At the EAM (force field) level, monoclinic CoPt3Ni2 (space group P2/m, monoclinic) shows a G_Hill of 59.50 GPa, an E_VRH of 163.8 GPa, a Poisson's ratio (Voigt–Reuss–Hill average) of 0.376, a longitudinal sound speed in the polycrystalline material of 4.249 km s⁻¹, a polycrystalline transverse sound velocity of 1.893 km s⁻¹ and a Debye temperature ΘD from the average sound velocity of 272.6 K. At the PET-MAD-S 1.6 (machine-learned potential) level, monoclinic PbSnSTe (space group C2/m, monoclinic) shows a G_Hill of 24.30 GPa, an E_VRH of 61.73 GPa, a Poisson's ratio (Voigt–Reuss–Hill average) of 0.270, a longitudinal sound speed in the polycrystalline material of 3.367 km s⁻¹, a polycrystalline transverse sound velocity of 1.891 km s⁻¹ and a Debye temperature ΘD from the average sound velocity of 202.4 K. At the PBEsol level, tetragonal NaMgP (space group P4/nmm, tetragonal) shows a G_Hill of 23.51 GPa, an E_VRH of 58.90 GPa, a C11 of 88.26 GPa, a C12 of 6.56 GPa and a C13 of 23.26 GPa. According to SevenNet-0 (machine-learned potential), tetragonal Mn6CuZnN2 (space group P4/mmm, tetragonal) has a G_Hill of 50.46 GPa, an E_VRH of 132.2 GPa, a C11 of 196.6 GPa, a C12 of 74.54 GPa, a C13 of 71.51 GPa and a C33 of 214.1 GPa. According to PET-MAD-S 1.6 (machine-learned potential), cubic copper(II) selenide (space group F-43m, cubic) (lattice parameters set to CuS values) has a G_Hill of 4.47 GPa, an E_VRH of 13.28 GPa, a C11 of 170.0 GPa, a C12 of 165.2 GPa, a C44 of 6.76 GPa and a Poisson's ratio (Voigt–Reuss–Hill average) of 0.487. At the GFN1-xTB (tight binding) level, hexagonal boron nitride (space group P-6m2, hexagonal) shows a G_Hill of 78.57 GPa, an E_VRH of 195.0 GPa, a C11 of 836.8 GPa, a C12 of 238.6 GPa, a C13 of 0.99 GPa and a C33 of 10.41 GPa. Measurements on BN (hexagonal, P63/mmc) find a Young's modulus of 84 GPa (ceramic, hot-pressed, parallel direction). Measurements on BN (zincblende, F-43m) find a shear modulus of 410 GPa (ceramic, resonance ultrasound spectroscopy with micromechanics correction). At the EAM (force field) level, rhombohedral TiTa6 (space group R-3, rhombohedral) shows a G_Hill of 62.57 GPa, an E_VRH of 167.6 GPa, a C11 of 269.0 GPa, a C12 of 130.6 GPa, a C13 of 118.5 GPa and a C33 of 286.8 GPa. At the SevenNet-l3i5 (machine-learned potential) level, monoclinic GeSn2N4 (space group P21/m, monoclinic) shows a G_Hill of 40.37 GPa, an E_VRH of 109.1 GPa, a Poisson's ratio (Voigt–Reuss–Hill average) of 0.351, a Vickers hardness predicted by an empirical model of 6.096 GPa, a longitudinal sound speed in the polycrystalline material of 5.648 km s⁻¹ and a polycrystalline transverse sound velocity of 2.708 km s⁻¹.